Compound; Space group; System; lab value; Theory; Remark; Result
CuScSi; No. 189; -; -; DFT (PBE); -; V/N 15.7 Å³/atom
Co₂Fe₂N; No. 123; -; -; DFT (PBE); -; theoretical band gap 0.00 eV
ordered Sn₀.₅Ge₀.₂₅Si₀.₂₅O₂; No. 47; -; -; SevenNet-l3i5 (machine-learned potential); -; heat of formation -1.77 eV/atom
ordered CoGe₀.₅Si₀.₅; No. 4; under uniaxial strain of +1.5% in the [100] direction; -; PBE0; doubtful: the step to a band edge, which was taken from another method's bands, may not hold here; theoretical direct gap Eg,dir 0.784 eV
HfO₉Sr₃Zr₂; No. 123; under uniaxial strain of +1% in the [001] direction; -; DFT (r2SCAN); -; mean transverse strain ε_trans -0.181 %
AuGaTe₂; No. 12; -; -; DFT (PBE); -; heat of formation -0.14 eV/atom
Hf₂O₆Ti; No. 164; with the lattice vectors of Hf₂ZrO₆; -; PW91; -; hole eff. mass (directional harmonic avg.) 0.708 m_e
cubic AgO₃Ta; -; with the lattice vectors of KTaO₃; -; GW (G0W0@LDA); -; theoretical band gap 2.86 eV
AuBiO₆Zr₂; No. 123; pressurized to 6 GPa; -; PBE0; -; theoretical band gap 1.52 eV
rutile O₂Pb; -; -; volume = 13.87 Å³/atom (diffraction); MACE-MPA-0 (machine-learned potential); -; V/N 14.9 Å³/atom
CoNbRhRu; No. 47; ε_biax = +4.5% in the (001) plane; -; PW91; -; theoretical band gap 0.00 eV
CdO₆Y₂Zr; No. 14; under uniaxial strain of +1.5% in the [100] direction; -; DFT (PBE); -; "a-axis lattice constant 9.272 Å; cell parameter along the b axis 5.353 Å; lattice parameter c 5.744 Å; mass per unit volume 5.564 g/cm³; nearest-neighbor distance averaged over all atoms 2.162 Å; shortest Cd–neighbor distance in the first coordination shell 2.218 Å"
Mn2NiAuSb2; R3m; +1% biaxial strain in the (0001) plane; -; DFT (PBE); -; "density of electronic states g(E) within roughly 0.2 eV on either side of the Fermi level 0.234 states/eV per atom; DOS spin polarization near EF 54.36 %; largest atomic spin magnetic moment 4.056 Bohr magnetons; E(ε) − E(0) 1.636 meV per atom; average in-plane stress (σxx + σyy)/2 (tensile > 0) 1.433 GPa"
C; No. 166; under uniaxial strain of +0.5% in the [112̄0] direction; unstrained C (Fd-3m): volume = 5.67 Å³/atom (313 K, diffraction); DFT-LDA; -; V/N 8.7 Å³/atom
ordered Ga₀.₅Al₀.₅N; No. 156; ordered P3m1 structure with 33% unlike-atom pairs; -; SCAN; doubtful: it includes the strain energy of another functional's geometry; heat of formation -1.09 eV/atom
AlBiS₃; No. 161; -; -; PBE0@PBE; -; theoretical band gap 2.70 eV
FeHf₄P; No. 124; -; -; DFT (PBE); -; heat of formation -0.56 eV/atom
cubic perovskite F₃KZn; -; under uniaxial strain of -0.8% in the [001] direction; unstrained F3KZn (Pm-3m): electronic permittivity = 2.17 (single crystal, infrared reflectivity at room temperature), refractive index = 1.53 (at 589 nm); DFT (PBE); -; "min. optical phonon freq. at Γ (imag. as negative) 114.8 1/cm; ⟨ε∞⟩ 2.376; mean long-wavelength refractive index 1.541; refractive index difference ne − no 0.000"
Al₃O₁₂Y₅; No. 2; with the lattice vectors of Al₃In₅O₁₂; -; PBE0@PBE; -; theoretical band gap 8.03 eV
ordered In₀.₅Ga₁.₅O₃; No. 8; pressurized to 3 GPa; -; DFT-LDA; doubtful; hole eff. mass (directional harmonic avg.) 0.828 m_e
GaLi₂; No. 63; ε_biax = +1% in the (010) plane; GaLi2 (Cmcm): a = 4.562, b = 9.542, c = 4.364 Å (X-ray diffraction, on the paper's own axes); DFT (r2SCAN); -; "a-axis lattice constant 4.551 Å; lattice parameter c 4.352 Å; mass per unit volume 3.022 g/cm³; longest Li bond length in the first coordination shell 3.259 Å"
CdS₃Zn₂; No. 119; ε_biax = -1% in the (001) plane; -; PBE+D3; -; theoretical band gap 1.53 eV
CrMoO6; P4/mmm; -; -; PET-OMat-S (machine-learned potential); -; "C44 57.54 GPa; ν_VRH 0.205; isotropic aggregate VP 7.771 km s⁻¹; vt (polycrystal) 4.733 km s⁻¹; Debye characteristic temperature from elastic data 654.9 K"
N₃Ti₂W; No. 164; -; -; DFT (r2SCAN); doubtful: it includes the strain energy of another functional's geometry; heat of formation -1.29 eV/atom
Cr₃LiMn₂O₈; No. 166; -; -; PBE+U; -; heat of formation -2.18 eV/atom
Co₈RhRu; No. 156; -; -; MACE-MPA-0 (machine-learned potential); -; "Hill shear modulus 102.0 GPa; aggregate Young's modulus Y (VRH) 263.2 GPa; C11 366.8 GPa; C12 153.2 GPa; C13 112.0 GPa; C33 391.1 GPa"
ordered ZnS₀.₅Se₀.₅; No. 156; ordered P3m1 structure with 38% unlike-atom pairs; -; DFT (PBEsol); -; V/N 20.8 Å³/atom
La₂O₄Zn; No. 139; -; -; DFT (PBE); -; hole eff. mass (directional harmonic avg.) 0.678 m_e
2H-Se₂W; -; -; volume = 20.15 Å³/atom (diffraction); rev-vdW-DF2; -; V/N 20.6 Å³/atom
GeSiTaZr; No. 25; -; -; DFT (PBEsol); -; heat of formation -0.43 eV/atom
AlO₄TlZn; No. 160; -; -; PW91; -; heat of formation -1.83 eV/atom
rhombohedral AlLaO₃; -; -; -; DFT (PBEsol); -; electron effective mass m* 0.79 m_e